Computed values

With DFT (r2SCAN), we obtain for RhO2 (rhodium dioxide) (space group Pa-3) (remark: the crystal is unstable) an O2 release energy of 1.87 eV per molecule. Calculations on CuGeO3 (copper germanate) (space group P2/m) with DFT (r2SCAN) yield an energy of the FM state above the lowest magnetic order (collinear or noncollinear) of 4 meV per magnetic atom. Calculations on Gd2NiAu (space group Fm-3m) with DFT (PBE) yield a formation enthalpy of -0.55 eV/atom. Measurements on Li2CuO2 (orthorhombic Immm) find an ordered moment of 0.96 μB (for Cu, powder neutron diffraction). With DFT (r2SCAN), we obtain for Li2CuO2 (lithium cuprate) (space group C2/m) a max. atomic moment of 0.63 μB. In experiments on PtBr2 (phase not stated), the formation enthalpy is -82 kJ/mol (298 K). With r²SCAN+rVV10, we obtain for PtBr2 (platinum(II) bromide) (space group C2/c) a formation enthalpy of -0.23 eV/atom. Calculations on PrFe4Si2 (space group Cmmm) with DFT (PBE) yield a formation enthalpy of -0.35 eV/atom. With DFT (PBE), we obtain for RbSn2IrS6 (space group C2/m) a net magnetization of 0.00 μ_B/atom. Calculations on CsMgAlCl6 (space group F-43m) with r²SCAN+rVV10 yield a net magnetization of 0.00 μ_B/atom. Calculations on NbS4 (space group C2/m) with HSEsol yield a formation enthalpy of -0.54 eV/atom. Calculations on LiMg2CuGe2 (space group P-4m2) with DFT (r2SCAN) yield a net magnetization of 0.00 μ_B/atom. Experiment gives CuMn2O4 (Fd-3m) a density of 5270 kg/m³. Calculations on CuMn2O4 (copper manganite) (space group P4122) with DFT (r2SCAN) yield a calculated density of 5.41 g cm⁻³, an E_compound − E_competing phases of 75 meV atom⁻¹ and an energy of cohesion of 4.76 eV/atom. Calculations on LiMo3Se3 (space group P-3) with DFT (r2SCAN) yield a computed band gap of 0.16 eV.